First-principles data

With GAM, we obtain for Tl2MnSnTe4 [I-42m] a maximum spin magnetic moment on a single atom of 4.419 μB.
With SOGGA, we obtain for nickel(II) pyrovanadate [C2/c, monoclinic] (at the lattice parameters of Zn2V2O7) a net spin moment of 0.36 μB per atom.
With r2SCAN+rVV10, we obtain for MnS6F2 [C2/m] (spins ferromagnetic) an a-axis lattice constant of 8.937 Å, a unit-cell edge length b of 10.46 Å, a unit-cell parameter c of 3.545 Å, a mass density of 2.858 g/cm^3, a ⟨dNN⟩ of 2.088 Å and an interaxial angle β in the conventional cell of 90.30 degrees.
Calculations on C14H8ClNO2 [P212121] (at 4.5 GPa) with r2SCAN+D3(BJ) yield a theoretical band gap Eg of 1.80 eV.
Calculations on BaSrHgGe [F-43m] with MS-B86bl yield a DOS near EF (about ±0.4 eV) of 0.220 states/eV per atom.
Calculations on Co3Pd5 [P4/mmm, tetragonal] with DFT (PBEsol) yield a net spin moment of 0.93 μB per atom.
With DD-RSH-CAM, we obtain for zinc-blende CdSe [F-43m] (+1.5% uniaxial strain along [111]) a theoretical lowest direct band-gap energy E_dir of 1.516 eV. Experiment gives unstrained CdSe (zincblende, F-43m) a band gap of 1.67 eV.
Calculations on NbMoAl6 [P4/mmm] (-1.5% uniaxial strain along [001]) with optB88-vdW yield a theoretical band gap Eg of 0.00 eV.
Calculations on MgAl2SnO6 [P-3m1, trigonal] (external pressure of 3 GPa) with r2SCANh yield a theoretical lowest direct band-gap energy E_dir of 1.571 eV and a median ħω of optical transitions of 12.22 eV.
Calculations on PtCuO2 [P2/m, monoclinic] with HSE06 hybrid DFT yield a theoretical lowest direct band-gap energy E_dir of 1.400 eV.
Calculations on Sc2RuIr [Fm-3m, cubic] with DFT-LDA yield an incompressibility of 184 GPa.
With SevenNet-l3i5 (machine-learned potential), we obtain for NbCo8 [I4/mmm] a formation energy from the elements of -0.04 eV per atom.
With r2SCAN meta-GGA, we obtain for Ga4NPAs2 [P-4m2, tetragonal] an atomic volume of 18.8 Å³ per atom.
With RPA@r2SCAN, we obtain for CdTiN2 [P3m1, trigonal] a formation energy from the elements of -0.60 eV per atom.
With DFT (PBEsol), we obtain for FePt3 [I4/mmm, tetragonal] (+0.75% (001) biaxial strain) a lattice strain perpendicular to the (001) planes of -0.916 %.
Calculations on Sr2Pd4ZnSi3 [P-4m2] with HSE06 hybrid DFT yield an atomic volume of 18.8 Å³ per atom.
Calculations on ScHfAu4Si2 [Amm2, orthorhombic] (-2.4% (001) biaxial strain) with DFT (PBEsol) yield a theoretical band gap Eg of 0.00 eV.
With mBEEF, we obtain for B19 VPt (external pressure of 10 GPa) an atomic volume of 13.2 Å³ per atom. When VPt (P4/mmm) at ambient pressure is measured, the volume is 14.08 Å³/atom (diffraction).
Calculations on In4B2N4AsP [Cm, monoclinic] with HSE06 hybrid DFT yield a conduction-band effective mass of 0.10 m₀.
Calculations on NiPt2 [Cmmm, orthorhombic] with DFT-LDA yield a net spin moment of 0.32 μB per atom.
With MACE-MPA-0 (machine-learned potential), we obtain for Ba2BiTaO6 [C2/m] (+1.5% biaxial strain in the (010) plane) an atomic volume of 16.6 Å³ per atom.
Calculations on ordered Cd0.4Zn0.6S0.4Te0.6 [R3m, rhombohedral] (+1% (0001) biaxial strain) with HSE06 hybrid DFT yield a lattice strain perpendicular to the (0001) planes of -0.646 %.
With PET-OMat-S (machine-learned potential), we obtain for MgPd2 [Pnma, orthorhombic] an atomic volume of 15.8 Å³ per atom.
With MS2, we obtain for HgCoS2 [P6_3/mmc, hexagonal] (at the lattice parameters of AuCoS2) a DOS near EF (about ±0.2 eV) of 0.470 states/eV per atom.